{"compound": "LaSc2S4Br", "space_group": "P4/mmm", "method": "MACE-MPA-0 (machine-learned potential)", "lowest optical-branch frequency at the BZ center (negative for an imaginary mode) [cm^-1]": 10.83}
{"compound": "Ge2Si", "space_group": "I-4m2, tetragonal", "system": "(001) biaxial strain, ε = +2%", "method": "r2SCAN", "E_strained − E_unstrained [meV atom⁻¹]": 7.768, "mean in-plane stress σ∥ (positive = tensile) [GPa]": 2.912}
{"compound": "Co3SSe2", "space_group": "P4/nmm, tetragonal", "method": "rev-vdW-DF2", "total magnetic moment per atom [μB per atom]": 0.1}
{"compound": "NbW2MoSe8", "space_group": "Pmm2, orthorhombic", "system": "-3.6% uniaxial strain parallel to [001]", "method": "GFN1-xTB (tight binding)", "average volume per atom [Å³/atom]": 18}
{"compound": "Sc2O3", "space_group": "R-3, rhombohedral", "method": "MACE-MPA-0 (machine-learned potential)", "formation energy per atom [eV per atom]": -3.6, "experiment": "Sc2O3 (C-type (bcc), Ia-3): formation enthalpy -3.957 eV/atom (298.15 K)"}
{"compound": "3C-SiC", "system": "+2.4% uniaxial strain parallel to [110]", "method": "r2SCAN", "mass density [g cm⁻³]": 3.170, "mean nearest-neighbour (NN) spacing [Å]": 1.887, "d_min(Si–first shell) [Å]": 1.887, "longest Si bond length in the first coordination shell [Å]": 1.907, "average Poisson strain [%]": -0.340, "experiment": "unstrained SiC (β, cubic, F-43m): density 3.21 g/cm³ (theoretical)"}
{"compound": "wurtzite InSb", "system": "(11-20) biaxial strain, ε = -0.5%", "method": "PBE+D3(BJ)", "computed Eg [eV]": 0.0, "experiment": "unstrained InSb (cubic, F-43m): band gap 0.18 eV (300 K)"}
{"compound": "ScCu2GaO4", "space_group": "P-3m1, trigonal", "system": "-0.8% uniaxial strain parallel to [0001]", "method": "PBE+U", "E_strained − E_unstrained [meV atom⁻¹]": 0.865, "σ (uniaxial, tension positive) [GPa]": -2.653}
{"compound": "ordered MgSn0.5Ge0.5N2", "space_group": "Pc, monoclinic", "system": "-2% uniaxial strain parallel to [001]", "method": "PBEsol", "computed minimum direct band gap [eV]": 1.790}
{"compound": "ordered Cd0.5Zn0.5Br2", "system": "sheet", "method": "LDA", "electron affinity [eV]": 3.9}
{"compound": "Ga2B3N4P", "space_group": "Imm2, orthorhombic", "method": "PBE", "mass density [g cm⁻³]": 4.640, "mean nearest-neighbour (NN) spacing [Å]": 1.779, "a [Å]": 2.933, "lattice parameter b [Å]": 2.941, "c lattice constant [Å]": 21.48, "⟨d⟩ from the Ga site to its 4 NNs [Å]": 1.922}
{"compound": "ordered Cd0.5Zn0.5Te", "space_group": "R3m, rhombohedral", "system": "sheared by +3.6% between the [1-100] and [0001] axes", "method": "HSE06@PBE", "computed minimum direct band gap [eV]": 1.500}
{"compound": "ordered W0.75Mo0.25Te2", "space_group": "Pm, monoclinic", "system": "(001) biaxial strain, ε = +2%", "method": "PBE+D3(BJ)", "average volume per atom [Å³/atom]": 25}
{"compound": "ScF3", "space_group": "P-3m1", "method": "RPBE", "average volume per atom [Å³/atom]": 13, "experiment": "ScF3 (Pm-3m): volume 16.15 Å³/atom (300 K, diffraction)"}
{"compound": "Ag2PdPbO4", "space_group": "I-4m2, tetragonal", "method": "SevenNet-0 (machine-learned potential)", "average volume per atom [Å³/atom]": 14}
{"compound": "delta′-NbN", "method": "PBEsol", "average volume per atom [Å³/atom]": 10, "experiment": "volume 10.55 Å³/atom (diffraction)"}
{"compound": "PbCdSSe", "space_group": "R3m, rhombohedral", "system": "1 GPa", "method": "PBEsol", "hole conductivity effective mass (directional harmonic mean) [m₀]": 0.417}
{"compound": "Heusler VMn2Al", "space_group": "Fm-3m", "method": "PBEsol", "remark": "doubtful", "K0 [GPa]": 208}
{"compound": "zinc-blende AlAs", "space_group": "F-43m", "method": "CHGNet 0.3.0 (machine-learned potential)", "average volume per atom [Å³/atom]": 24, "experiment": "volume 22.67 Å³/atom (diffraction)"}
{"compound": "ordered W0.25Mo0.75SeTe", "space_group": "Imm2, orthorhombic", "system": "(010) biaxial strain, ε = +2.25%", "method": "rVV10", "computed Eg [eV]": 0.5}
{"compound": "ordered ZnSe0.5Te0.5", "space_group": "Pm, monoclinic", "system": "(001) biaxial strain, ε = -1.5%", "method": "r2SCAN", "average volume per atom [Å³/atom]": 25}
{"compound": "CdZrO3", "space_group": "R3c, rhombohedral", "method": "r2SCAN", "formation energy per atom [eV per atom]": -2.7}
{"compound": "Cd2HgZn3Te6", "space_group": "P3m1", "system": "P3m1 order with 30% unlike pairs", "method": "Stillinger-Weber (force field)", "energy relative to the P3m1 ordering with 20% unlike pairs [meV atom⁻¹]": 0.002}
{"compound": "ZrHf2NbN4", "space_group": "Cmmm, orthorhombic", "method": "MACE-MPA-0 (machine-learned potential)", "average volume per atom [Å³/atom]": 12}
{"compound": "TaCrC2", "space_group": "P-6m2, hexagonal", "method": "CHGNet 0.3.0 (machine-learned potential)", "average volume per atom [Å³/atom]": 12}
{"compound": "Al3BN4", "space_group": "P-43m, cubic", "method": "r2SCAN", "average volume per atom [Å³/atom]": 9}
{"compound": "AgHgIn6", "space_group": "P-6m2", "system": "-1.5% biaxial strain in the (0001) plane", "method": "PBEsol", "average volume per atom [Å³/atom]": 24}
{"compound": "SnF2Br2", "space_group": "Cmmm, orthorhombic", "method": "r²SCAN+D3(BJ)", "lowest optical-branch frequency at the BZ center (negative for an imaginary mode) [cm^-1]": 58.25}
{"compound": "CsBa2AsCl2", "space_group": "P-6m2, hexagonal", "system": "+2.25% uniaxial strain parallel to [11-20]", "method": "vdW-DF-C09", "computed minimum direct band gap [eV]": 1.014}
{"compound": "cubic PbHfO3", "system": "starting from the Pm-3m structure", "method": "r2SCAN", "formation energy per atom [eV per atom]": -2.8}
{"compound": "CdZn", "space_group": "Fd-3m", "method": "PBE", "electronic DOS in a window of about ±0.2 eV centered on the Fermi energy [states/eV per atom]": 0.375, "average Fermi velocity [10⁵ m/s]": 15.31}
{"compound": "clinopyroxene MgGeO3", "system": "+3.6% [001] uniaxial strain, lateral dimensions fixed", "method": "PBEsol", "mean nearest-neighbour (NN) spacing [Å]": 1.817, "longest Ge bond length in the first coordination shell [Å]": 1.836}